Calculated properties

Compound  Space group  Case  Theory  Remark  Result  experiment
Ba2HgSe2F2  P-4m2  -  WC  -  mean atomic volume 24.5 Å^3/atom  -
BiFeO3  P4mm  +3% uniaxial strain along [100]  TASK  -  net magnetization 0.00 μ_B/atom  BiFeO3 (perovskite): saturation moment per atom 0.01 μB (in a saturating field, 5 K, weak ferromagnetism of canted antiferromagnet, epitaxial film, SQUID magnetometry)
BaSrLaTaO6  Cm  -3% [001] uniaxial strain  sX-LDA  -  calculated VBM–CBM gap 4.84 eV  -
Rb2PdBrCl2I  Amm2  -  HSE  -  calculated VBM–CBM gap 2.37 eV  -
MnWC2  P63/mmc  -  RPA@PBEsol  doubtful: it includes the strain energy of another functional's geometry  formation energy per atom 0.05 eV/atom  -
Ag2SnP2  P-3m1  -  r²SCAN  -  density of states within about 0.2 eV of the Fermi energy 0.378 states/eV per atom  -
CS2  Pbcn  -  rev-vdW-DF2  doubtful  electron band mass 1.32 m0  -
NbRhNi2  P4/mmm  -  r²SCAN  -  formation energy per atom -0.37 eV/atom  -
FeRh4Si2  R-3m  -  OFR2  -  mean atomic volume 13.5 Å^3/atom  -
α-PbO2-type SnO2  Pbcn  -1.5% biaxial strain in the (100) plane  optB88-vdW  -  calculated VBM–CBM gap 1.22 eV  SnO2 (Pbcn): band gap 3.74 eV (film, optical transmission)
C9H6FNO3S  P-1  -  rVV10  -  formation energy per atom -0.30 eV/atom  -
NaLiGaSbS4  P2/m  -  PET-OMAD-S (machine-learned potential)  -  Hill shear modulus 29.66 GPa; Hill Young's modulus E_H 73.89 GPa; Poisson's ratio (Hill) 0.245; aggregate compressional wave velocity V_P 4.806 km s⁻¹; aggregate shear-wave velocity V_S 2.792 km s⁻¹; Debye temperature Θ_D from the average sound velocity 345.2 K  -
InGa4As3Sb2  R3m  -  PET-OMat-S (machine-learned potential)  without LO-TO splitting  highest phonon wavenumber at q = 0 (without LO–TO splitting) 244 1/cm  -
In5N2Sb3  Imm2  under 2 GPa  PET-OMat-S (machine-learned potential)  -  mean atomic volume 23.4 Å^3/atom  -
SrCaGeO4  Cmcm  -  rigid-ion Morse (force field)  -  Hill shear modulus 69.21 GPa; Hill Young's modulus E_H 179.0 GPa; Poisson's ratio (Hill) 0.293; aggregate compressional wave velocity V_P 6.853 km s⁻¹; aggregate shear-wave velocity V_S 3.707 km s⁻¹; Debye temperature Θ_D from the average sound velocity 531.4 K  -
TlNO2  P3_121  (0001) plane strained biaxially by +2.4%, remaining dimensions unchanged  GGA-PBEsol  doubtful  hole effective mass (harmonic mean over directions) 1.580 m0  -
Zr2V2C3N  R-3m  -  SevenNet-l3i5 (machine-learned potential)  -  mean atomic volume 10.9 Å^3/atom  -
Ca4Mn3Zn  Pmm2  under 4.5 GPa  PBEsol+DMFT  -  calculated VBM–CBM gap 0.00 eV  -
Pt7Ag  Fm-3m  -  LDA (VWN)  doubtful  density of states within about 0.2 eV of the Fermi energy 1.283 states/eV per atom  -
Rb2MnBr4  I4/mmm  -  HSE  not the ground state  mean atomic volume 35.5 Å^3/atom  -
Pb4SSe2Te  C2/m  +0.75% biaxial strain in the (001) plane  PET-OMAD-S (machine-learned potential)  -  mean atomic volume 29.1 Å^3/atom  -
wurtzite-stannite Cu2ZnGeS4  Pmn2_1  -0.8% [010] uniaxial strain  GGA-PBEsol  -  calculated minimum direct energy gap 0.510 eV  unstrained Cu2ZnGeS4 (Pmn21): smallest direct gap 2.38 eV (300 K, electrolyte electroreflectance)
Ti8Re  I4/mmm  -  HSE12s  -  mean atomic volume 16.8 Å^3/atom  -
Rb2KCu3As2  R-3m  -  GGA-PBEsol  -  calculated minimum direct energy gap 1.342 eV  -